Calculated properties

DFT-PBEsol gives Nb$_2$AlKO$_6$ (I$\bar{4}$2m, #121) (lattice parameters set to KScNb$_2$O$_6$ values) a computed E$_g$ of 0.0 eV. BLYP predicts that Ga$_2$BiScO$_6$ (R3, #146) has a computed direct gap E$_g$,dir of 2.736 eV. DFT-PBEsol gives MnCoTe$_2$ (P$\bar{3}$m1, #164) a cell volume per atom of 18 Å³ per atom. LDA+U gives VWO$_4$ (I$\bar{4}$m2, #119) a computed E$_g$ of 0.0 eV. PBE0@PBE gives cubic K$_2$SiF$_6$ (Fm$\bar{3}$m, #225) a computed E$_g$ of 10.7 eV. In experiments on it, the optical gap is 9.6 eV (powder, 7.3 K, exciton peak in synchrotron VUV luminescence excitation spectrum). CHGNet 0.3.0 (machine-learned potential) gives Cu$_2$MgO$_3$ (Cmc2$_1$, #36) a cell volume per atom of 12 Å³ per atom. When Cu2MgO3 (Pmmn) is measured, the volume is 9.94 Å³/atom (diffraction). GW (G₀W₀@PBE) gives cubic SrTiO3 (Pm-3m) (-1.6% biaxial strain in the (001) plane) a computed E$_g$ of 3.2 eV. Experiment gives unstrained SrTiO3 (Pm-3m) a band gap of 3.2 eV (bulk). LAK gives FeNbO4 (Cmmm) (spins alternating (110) planes) a net spin moment of 0.0 μ_B/atom. PW91 gives Sb$_4$Ga$_3$P$_5$As$_2$ (R3m, #160) a ΔH$_f$ of 0.0 eV atom⁻¹. MACE-MPA-0 (machine-learned potential) predicts that Nb$_3$Ta$_5$C$_8$ (R$\bar{3}$m, #166) has an isotropic shear modulus μ (Hill approximation) of 202.5 GPa, a VRH Young's modulus of 512.7 GPa, an elastic constant C$_{11}$ of 622.6 GPa, an elastic constant C$_{12}$ of 217.7 GPa, an elastic constant C$_{13}$ of 253.1 GPa and an elastic constant C$_{33}$ of 591.2 GPa. GFN1-xTB (tight binding) predicts that InGa$_2$N$_3$ (R3, #146) (-0.8% [0001] uniaxial strain) has a cell volume per atom of 14 Å³ per atom. PBE+D3(BJ)+SOC predicts that PbHgNa$_2$Li$_4$ (P4/mmm, #123) (under biaxial strain of +1.6% in the (001) plane, other dimensions fixed) has a density of states N(E) averaged over approximately E$_F$ ± 0.2 eV of 0.410 states/eV per atom. DFT-PBE gives rutile VO$_2$ (P4$_2$/mnm, #136) (antiferromagnetic order between adjacent (001) planes) a cell volume per atom of 10 Å³ per atom. In experiments on VO2 (P42/mnm), the volume is 9.77 Å³/atom (diffraction). rev-vdW-DF2 gives CdHf$_2$ (I4/mmm, #139) a density of states N(E) averaged over approximately E$_F$ ± 0.2 eV of 0.609 states/eV per atom and a ⟨v$_F$⟩ of 3.681 10⁵ m/s. PBEsol+D3(BJ)-ATM predicts that PtNbSSe$_3$ (P3m1, #156) has a cell volume per atom of 19 Å³ per atom. MACE-MPA-0 (machine-learned potential) predicts that rock-salt NaF (Fm-3m) (+1% uniaxial strain along [110]) has a wavenumber of the lowest-lying optical phonon at the Brillouin zone centre (negative if imaginary) of 196.1 cm^-1. revTPSS predicts that bcc Mo (starting from a body-centered cubic lattice) has a density of states N(E) averaged over approximately E$_F$ ± 0.2 eV of 0.602 states/eV per atom and a ⟨v$_F$⟩ of 7.951 10⁵ m/s. HSE06@PBE gives Si$_2$GeO$_6$ (C222, #21) (under biaxial strain of +2.25% in the (001) plane, other dimensions fixed) a computed E$_g$ of 6.3 eV. rigid-ion Morse (force field) predicts that ZrSiO$_4$ (C2, #5) has a cell volume per atom of 24 Å³ per atom. As measured, ZrSiO4 (I41/amd) has a volume of 10.88 Å³/atom (diffraction). DFT (LDA) predicts that Mn3Co3Ni2 (P4mm) (remark: doubtful) has a density of states N(E) averaged over approximately E$_F$ ± 0.2 eV of 1.331 states/eV per atom, a degree of spin polarisation around E$_F$ of -10.10 % and a maximum site-projected spin moment of 1.667 μB. GFN1-xTB (tight binding) predicts that In4GaAl2P7 (R3m) has a bulk modulus B$_0$ of 69 GPa. PET-OMat-S (machine-learned potential) predicts that Na4Ca2CS2 (P4/mmm) has an isotropic shear modulus μ (Hill approximation) of 14.85 GPa, a VRH Young's modulus of 37.95 GPa, an elastic constant C$_{11}$ of 69.38 GPa, an elastic constant C$_{12}$ of 24.28 GPa, an elastic constant C$_{13}$ of 15.09 GPa and an elastic constant C$_{33}$ of 31.73 GPa. DFT-PBEsol predicts that a sheet of C (-1.2% biaxial strain in its plane) has an average nearest-neighbor distance of 1.404 angstrom, a vertical distance between the top and bottom atoms of 0.000 angstrom, a minimum first-shell coordination distance d$_{min}$ of C of 1.404 angstrom and a distance from C to its farthest first-shell neighbor of 1.404 angstrom. DFT (r2SCAN) gives ZnSnO3 (R32) (at 5 GPa) a hole conductivity effective mass (directional harmonic mean) of 1.662 m₀. HSE06@PBE gives La$_4$S$_5$O (Cm, #8) ((001) in-plane biaxial strain of -2.4%) a computed E$_g$ of 3.2 eV. DFT-PBEsol gives AlGa$_2$As$_3$ (Imm2, #44) ((001) in-plane biaxial strain of -0.8%) a wavenumber of the lowest-lying optical phonon at the Brillouin zone centre (negative if imaginary) of 73.00 cm^-1. DFT (LDA) gives In$_4$BP$_4$As (Imm2, #44) a bulk modulus B$_0$ of 77 GPa. SevenNet-l3i5 (machine-learned potential) predicts that In$_2$NSb (P3m1, #156) has a cell volume per atom of 24 Å³ per atom. DFT-PBE gives Zr3Si5C8 (P-4) (+1.5% biaxial strain in the (100) plane, other dimensions held) a computed direct gap E$_g$,dir of 0.427 eV. DFT-PBE predicts that cubic perovskite CsCdF3 (Pm-3m) has a wavenumber of the lowest-lying optical phonon at the Brillouin zone centre (negative if imaginary) of 75.05 cm^-1. PET-OMAD-S (machine-learned potential) gives InAgSb$_2$ (C2/m, #12) a wavenumber of the lowest-lying optical phonon at the Brillouin zone centre (negative if imaginary) of -44.30 cm^-1. PET-OMat-S (machine-learned potential) predicts that C15 ScAl2 (Fd-3m) (remark: without LO-TO splitting) has a top zone-centre optical mode of 461 cm^-1.